Computed values

Compound & Symmetry & Case & measured & Theory & Remark & Result \\
\hline
IrAuSn4 & P4/mmm & - & - & DFT (PBEsol) & - & volume 22.9 Å³/atom \\
Sc2Zr2CoNiZn2 & I4mm & - & - & DFT (r2SCAN) & - & volume 17.1 Å³/atom \\
YTi$_{2}$N$_{3}$ & P$\bar{3}$m1, trigonal & - & - & hybrid DFT (HSE06) & - & lowest ω$_{opt}$(Γ) (< 0 if imaginary) 157.4 cm⁻¹ \\
InGa$_{4}$P$_{4}$Sb & R3m, rhombohedral & - & - & DFT (r2SCAN) & - & near-Fermi-level density of states (DOS, window half-width ≈ 0.2 eV) 0.104 states/eV per atom \\
Al$_{4}$N$_{3}$P & Pm, monoclinic & +3% biaxial strain parallel to (001) & - & hybrid DFT (HSE06) & - & cell length a 5.445 Å; b lattice parameter 3.372 Å; lattice parameter c 5.637 Å; calculated density 2.903 g/cc; mean nearest-neighbour distance 1.967 Å; minimum first-shell coordination distance d$_{min}$ of Al 1.866 Å \\
FrCoF6 & R-3 & - & - & DFT (r2SCAN) & - & formation enthalpy -2.08 eV atom⁻¹ \\
ZrNbMo$_{4}$ & P$\bar{3}$m1, trigonal & using the WNbMo$_{4}$ cell parameters & - & DFT (PBEsol) & - & lowest ω$_{opt}$(Γ) (< 0 if imaginary) 179.4 cm⁻¹ \\
Rb$_{2}$Na$_{2}$STe & P4mm, tetragonal & - & - & DFT (PBEsol) & - & static dielectric constant 9.5 \\
PdGaO$_{2}$ & R$\bar{3}$m, rhombohedral & - & - & DFT (PBEsol) & without LO-TO splitting & maximum zone-center phonon frequency (no LO-TO splitting) 708 cm⁻¹ \\
Ba3HfZr2O9 & P-3m1 & +1.12% shear strain between [0001] and [11-20] & - & hybrid DFT (HSE06) & - & lowest ω$_{opt}$(Γ) (< 0 if imaginary) 85.45 cm⁻¹ \\
KHClI & Pm, monoclinic & at p = 4 GPa & - & PBEsol+D3(BJ) & - & volume 23.1 Å³/atom \\
YSeF & P4/nmm, tetragonal & - & - & SevenNet-l3i5 (machine-learned potential) & - & lowest ω$_{opt}$(Γ) (< 0 if imaginary) -107.3 cm⁻¹ \\
Nb$_{3}$Mo$_{2}$Ru & P4/mmm, tetragonal & - & - & PET-OMAD-S (machine-learned potential) & - & lowest ω$_{opt}$(Γ) (< 0 if imaginary) 85.73 cm⁻¹ \\
Au$_{4}$Ag$_{2}$ZnCd & I4/mmm, tetragonal & uniaxially strained by +3% along [110] & - & HSE03 & - & near-Fermi-level density of states (DOS, window half-width ≈ 0.2 eV) 0.241 states/eV per atom; strain energy 3.370 meV/atom; applied uniaxial stress (σ > 0 for tension) 1.555 GPa \\
V2AlC MAX phase & P63/mmc & - & - & PET-OMAD-S (machine-learned potential) & - & volume 11.7 Å³/atom \\
Lu$_{2}$C$_{3}$N$_{6}$ & R$\bar{3}$c, rhombohedral & - & highest zone-centre phonon = 2080 cm⁻¹ (infrared) & SevenNet-l3i5 (machine-learned potential) & without LO-TO splitting & maximum zone-center phonon frequency (no LO-TO splitting) 2292 cm⁻¹ \\